Computed values

Compound, Space group, Case, lab value, Method, Remark, Result
intermetallic Mg2ScPd3, #123, "ε_[110] = +3%, uniaxial", -, r²SCAN+SOC, -, volume 16.7 Å³/atom
Nb2GeC MAX phase, P63/mmc, -, "density 7.7 g/cm³ (theoretical density from lattice parameters), a = 3.24, c = 12.82 Å", r2SCAN meta-GGA, -, density 7.816 g/cm³; mean distance to the nearest neighbour 2.338 Å; lattice constant a 3.262 Å; lattice constant c 12.47 Å; mean distance from the Ge site to its 12 nearest neighbours 2.989 Å
Ga2IClBr4, #1, -, -, r²SCAN+D3(BJ), -, volume 28.8 Å³/atom
SrMg2TeO6, #148, under an applied pressure of 10 GPa, -, DFT-LDA, -, computed band gap 3.62 eV
intermetallic Ta2WAl3, #166, -, -, HSE06 hybrid DFT, -, volume 16.0 Å³/atom
cesium erbium telluride CsErTe2, #166, -, -, MACE-MPA-0 (machine-learned potential), not the ground state, volume 39.7 Å³/atom
calcium molybdenum selenide CaMoSe4, #88, -, -, evGW@r²SCAN, -, computed smallest direct gap 1.314 eV
intermetallic SrAuSn, #194, -, -, r2SCAN meta-GGA, -, computed band gap 0.00 eV
HfZrTi2Nb2N6, #38, -, -, DFT (PBEsol), doubtful: it relaxed to a cell whose proportions differ from the given one's by over 8%, volume 10.6 Å³/atom
intermetallic Mg4Sc4ZnAg, #65, -, -, DFT (PBEsol), doubtful: it relaxed to a cell whose proportions differ from the given one's by over 8%, volume 21.2 Å³/atom
AlN, F-43m, -, AlN (P63mc): volume 10.43 Å³/atom (diffraction), r²SCAN+rVV10, -, volume 10.4 Å³/atom
MgSc3Ru2, P4/mmm, -, -, revTPSS, doubtful: it includes the strain energy of another functional's geometry, formation energy -0.42 eV/atom
intermetallic Pt2NiGa, #123, shear strain of +6.75% between the [001] and [100] directions, -, MACE-MPA-0 (machine-learned potential), -, energy relative to the unstrained cell 17.79 meV/atom; shear stress 6.077 GPa
CdMgSSe, #156, -, -, DFT-LDA, -, volume 25.1 Å³/atom
silver rhodium sulfide AgRhS2, #156, -, -, SCAN, -, hole mass (harmonic mean over directions) 1.157 m_e; energy relative to the R-3m structure 72.14 meV/atom
Sn2CGe, P63mc, -1.2% biaxial strain in the (10-10) plane, -, OFR2, -, density of states within about 0.2 eV of the Fermi level 0.179 states/eV per atom
Fr2Na3BrCl4, Cm, -, -, DFT (PBEsol), -, mean electron effective mass 0.35 m_e
sodium iridium telluride NaIrTe2, #160, -, -, PET-MAD-S 1.6 (machine-learned potential), -, lowest optical phonon at the zone centre (negative if imaginary) 88.12 cm⁻¹
Pd3PtGeSi3, P4mm, -, -, DFT (PBEsol), -, formation energy -0.35 eV/atom
Cu2Ga2STe3, C2, "+2% biaxial strain in the (001) plane, other dimensions held", -, HSE06 hybrid DFT, -, "computed smallest direct gap 1.247 eV; energy relative to the unstrained cell 8.006 meV/atom; mean in-plane stress, positive in tension 2.416 GPa"
osmium silicide OsSi2, #225, in the FeSi2 lattice, -, DFT (PBEsol), -, density of states within about 0.2 eV of the Fermi level 0.521 states/eV per atom; mean Fermi velocity 7.542 10⁵ m/s
Au2GeS3, Cmc21, -, -, DFT (PBEsol), -, transverse speed of sound in a polycrystal 1.057 km/s; elastic Debye temperature 121.5 K
CuGaTe2, Cm, -, -, DFT (PBEsol), -, volume 26.9 Å³/atom
ZrPtNi4, F-43m, -, -, N12, -, bulk modulus 211 GPa
potassium zinc selenide K2ZnSe2, #72, -, -, r2SCAN meta-GGA, -, lowest optical phonon at the zone centre (negative if imaginary) 65.20 cm⁻¹
nickel phosphide NiP2, #58, -, -, r2SCAN meta-GGA, doubtful: two programs disagree under PBEsol, "Drude plasma energy (mean over directions) 2.578 eV; resistivity times mean free path, ρλ (mean over directions) 36.36 10⁻¹⁶ Ω m²"
L12 Ni3Ge, -, "+1.6% [111] uniaxial strain, lateral dimensions fixed", -, r2SCAN meta-GGA, -, mean distance to the nearest neighbour 2.498 Å; shortest distance from Ge to its first shell of neighbours 2.498 Å; longest distance from Ge to its first shell of neighbours 2.525 Å
intermetallic Sc3Os2Au, #123, -, -, SCAN+rVV10, -, volume 16.9 Å³/atom
potassium lithium antimonide KLi2Sb, #166, -, -, MACE-MPA-0+D3(BJ) (machine-learned potential), -, formation energy -0.56 eV/atom
cadmium cobalt tin selenide CdCoSnSe4, #82, -, -, DFT-LDA, not the ground state, net magnetic moment 0.43 μB/atom
Mg2CoCu3, R-3m, -, -, r2SCAN meta-GGA, -, volume 13.6 Å³/atom
Cs4RbCuO2Te, P4/mmm, -, -, HSE06 hybrid DFT, -, computed band gap 1.95 eV